Calculated properties

monoclinic RbF·H2O (space group Cm) by r²SCAN+rVV10 → calculated band gap 6.0 eV
triclinic Li2Mo3Se4 (space group P1) by r²SCANh → calculated band gap 2.0 eV
orthorhombic BO6Rh3 (space group Pnma) by HSE06 → calculated band gap 2.2 eV
Cd(NH3)2F2 (space group C2/m) by HSE06 → calculated band gap 5.3 eV
monoclinic Li3NbS8Zn4 (space group P2) by HSE06 → calculated band gap 2.9 eV
LiCa3YMg3S8 (space group R-3m) by DD-r²SCANH with spin-orbit coupling → calculated band gap 4.1 eV
tetragonal As3CsZn4 (space group P4/mmm) by G0W0 with spin-orbit coupling → calculated band gap 0.6 eV
tetragonal Li2Se4SnZn (space group I-4) by HSE06 → calculated band gap 2.6 eV [expt.: Li2Se4SnZn (Pc): band gap 2.0 eV (powder, diffuse reflectance)]
monoclinic GeO6Si2 (space group C2/c) by HSE06 → calculated band gap 6.6 eV
monoclinic BaC3Sr (space group P21/m) by HSE06 → calculated band gap 1.0 eV
hexagonal LiMgNiZn3 (space group P63mc) by HSE06 → calculated band gap 0.0 eV
ilmenite-type magnesium metastannate (space group R-3), spin-restricted by HSE06 → calculated band gap 4.6 eV [expt.: MgSnO3 (phase not stated): optical gap 3.38 eV (film, direct allowed, spray-deposited from 1:1 Mg:Sn solution, annealed at 500 C, Tauc plot)]
GdAg12Cd12Ga11Te36 (space group Cm) by r²SCAN+rVV10 → calculated band gap 0.4 eV
monoclinic Ca6Sb2Te3 (space group C2/m) by r²SCAN+rVV10 → calculated band gap 0.8 eV
rhombohedral F12Ta2Zn (space group R-3) by r²SCAN+D4 → calculated band gap 6.6 eV
tetragonal Be3HgTe4 (space group P-4m2) by HSE06 → calculated band gap 1.8 eV
rhombohedral N4Si2W (space group R3m) by HSE06 → calculated band gap 2.6 eV
monoclinic AgAlMgS3 (space group Cc) by HSE06 → calculated band gap 3.5 eV
aluminate sodalite Al6O12SeSr4 by HSE06 → calculated band gap 4.1 eV
orthorhombic Co3Ga13Rb2 (space group Amm2) by r²SCAN+rVV10 → calculated band gap 0.0 eV
trigonal NbPt6S8Se9Te3V3 (space group P3) by r2SCAN → calculated band gap 0.0 eV
double perovskite La2MgO6Zr by G0W0 with spin-orbit coupling → calculated band gap 7.1 eV
cubic Eu2O7Pa2 (space group Fd-3m) by HSE06 → calculated band gap 0.0 eV
trigonal magnesium fluoride (space group P-3m1) by HSE06 → calculated band gap 9.3 eV [expt.: MgF2 (P42/mnm): optical gap 11.8 eV (single crystal)]
PbTiI6 (space group P-31c) by DD-r²SCANH with spin-orbit coupling → calculated band gap 1.7 eV
TaNbO5 (space group Pnma) by r²SCANh → calculated band gap 3.8 eV
cubic europium titanate by HSE06 → calculated band gap 0.6 eV
triclinic Mn13O39Pb7Sr6 (space group P1) by HSE06 → calculated band gap 1.0 eV
monoclinic ordered Ga0.25Al0.75N (space group Cm) by HSE06 → calculated band gap 4.9 eV [expt.: Ga0.25Al0.75N (alloy, wurtzite, P63mc): band gap 5.25 eV (film, 300 K, deep-UV photoluminescence)]
Mg3CdIn8S16 (space group P2/m) by HSE06 → calculated band gap 1.6 eV
cubic O12Sb5Sc3 (space group I-43m) by HSE06 → calculated band gap 4.0 eV
LiCuMgSiS4 (space group Pc) by r²SCANh → calculated band gap 3.7 eV